Simulation summary

We ran HSE06+D3 on B$_{2}$O$_{3}$NH$_{3}$ (P2$_{1}$, no. 4) and found that its net magnetic moment μ is 0.00 μB/atom. We ran r²SCAN on LiCaAg$_{2}$SnBi (P$\bar{4}$m2, no. 115) and found that its net magnetic moment μ is 0.00 μB/atom. When LuW$_{3}$C (P4/mmm, no. 123) is calculated with r²SCAN, the net magnetic moment μ is 0.00 μB/atom. We ran r2SCAN+rVV10 on Ca$_{2}$Ni$_{3}$Ge (R$\bar{3}$m, no. 166) and found that its net magnetic moment μ is 0.00 μB/atom. When CaIrSi2P (I4mm) is calculated with PBEsol, the net magnetic moment μ is 0.00 μB/atom. When In8Pb2Bi (C2/m) is calculated with r²SCAN, the net magnetic moment μ is 0.00 μB/atom. When LiNb$_{2}$O$_{4}$ (Pnnm, no. 58) is calculated with r²SCAN (remark: the magnetic order is undecided), the net magnetic moment μ is 0.03 μB/atom. When Ti2BeB3 (Imm2) is calculated with r²SCAN, the net magnetic moment μ is 0.00 μB/atom. When LaBi$_{2}$ (I4/mmm, no. 139) is calculated with r2SCAN+rVV10, the net magnetic moment μ is 0.00 μB/atom. When Cd$_{2}$OSe (I$\bar{4}$2d, no. 122) is calculated with r²SCAN, the net magnetic moment μ is 0.00 μB/atom. We ran r²SCAN on SrY$_{2}$Te$_{3}$ (P6$_{3}$/mmc, no. 194) and found that its net magnetic moment μ is 0.00 μB/atom. We ran r²SCAN on LaTmSc$_{2}$O$_{6}$ (Pmc2$_{1}$, no. 26) (remark: 4f moments left out) and found that its net magnetic moment μ is 0.00 μB/atom. When Pb$_{3}$SeS$_{2}$ (I4/mmm, no. 139) is calculated with r²SCAN, the net magnetic moment μ is 0.00 μB/atom. We ran HSEsol on MgAuInS$_{3}$ (R3m, no. 160) and found that its net magnetic moment μ is 0.00 μB/atom. When iron trialuminide (P4$_{2}$/mnm, no. 136) is calculated with r²SCAN, the net magnetic moment μ is 0.00 μB/atom. When ThMgAsN (P4/nmm, no. 129) is calculated with HSEsol, the net magnetic moment μ is 0.00 μB/atom. We ran r²SCAN on PbW4O12 (Im-3m) and found that its net magnetic moment μ is 0.00 μB/atom. We ran r²SCAN on TiNbRu$_{2}$ (Fm$\bar{3}$m, no. 225) and found that its net magnetic moment μ is 0.00 μB/atom. When BeP2 (P41212) is calculated with HSE06, the net magnetic moment μ is 0.00 μB/atom. When WNi$_{4}$ (I4/m, no. 87) is calculated with r²SCAN, the net magnetic moment μ is 0.00 μB/atom. When PbHgO$_{3}$ (P6$_{3}$/mmc, no. 194) is calculated with r²SCAN, the net magnetic moment μ is 0.00 μB/atom. When NaNbSiO$_{5}$ (P2$_{1}$/c, no. 14) is calculated with r2SCAN+rVV10, the net magnetic moment μ is 0.00 μB/atom. We ran r²SCAN on 4H-barium ruthenate and found that its net magnetic moment μ is 0.00 μB/atom. In the lab, BaRuO3 (3C cubic perovskite, Pm-3m) shows a saturation moment per atom of 0.16 μB. When NaLi(N3)2 (Pnma) is calculated with r2SCAN+rVV10, the net magnetic moment μ is 0.00 μB/atom. We ran r²SCAN on TiSn$_{2}$O$_{6}$ (P4$_{2}$/mnm, no. 136) and found that its net magnetic moment μ is 0.00 μB/atom. When Ru8Al4Ge3Si6 (C2/c) is calculated with r²SCAN, the net magnetic moment μ is 0.00 μB/atom. We ran r²SCAN on Li$_{2}$PdPtBe$_{4}$ (P4/mmm, no. 123) and found that its net magnetic moment μ is 0.00 μB/atom. When elpasolite-type K2LiFeF6 (Fm-3m) is calculated with r²SCAN, the net magnetic moment μ is 0.00 μB/atom. When delta-germanium disulfide (I4$_{1}$/acd, no. 142) is calculated with r2SCAN+rVV10, the net magnetic moment μ is 0.00 μB/atom. We ran r2SCAN+D4 on TeSe$_{4}$ (Cc, no. 9) and found that its net magnetic moment μ is 0.00 μB/atom. We ran r²SCAN on MgBe$_{3}$Ge$_{4}$S$_{8}$Cl$_{8}$ (Cc, no. 9) and found that its net magnetic moment μ is 0.00 μB/atom. When Ba$_{2}$InPaS$_{6}$ (P2$_{1}$/c, no. 14) is calculated with r²SCAN, the net magnetic moment μ is 0.00 μB/atom.